First-principles data

With GGA-PBEsol, we obtain for tetragonal Na2HgF4 [I4/mmm, #139] (under 2 GPa pressure) an average volume per atom of 16.9 Å^3/atom. As measured, AlSb (F-43m) has a volume of 28.86 Å³/atom (diffraction). With rSCAN, we obtain for AlSb an average volume per atom of 29.3 Å^3/atom. Calculations on orthorhombic CsTiTeSe [Pmm2, #25] with MACE-MPA-0 (machine-learned potential) yield an average volume per atom of 41.4 Å^3/atom. With rigid-ion Morse (force field), we obtain for ZrTiO4 [Pmn21] (-0.5% biaxial strain in the (001) plane) an average volume per atom of 11.6 Å^3/atom. With GGA-PBE, we obtain for trigonal BaCd2P2 [P-3m1, #164] an average volume per atom of 26.1 Å^3/atom. With PET-OMAD-S (machine-learned potential), we obtain for HfTi3CN [Amm2] an average volume per atom of 13.2 Å^3/atom. With PET-OMAD-S (machine-learned potential), we obtain for monoclinic ordered NiSi0.25Ge0.75 [Pm, #6] (uniaxial strain ε = +1% along [010]) an average volume per atom of 12.8 Å^3/atom. With DFT-LDA, we obtain for orthorhombic ordered Ga0.2Al0.8N [Imm2, #44] an average volume per atom of 10.4 Å^3/atom.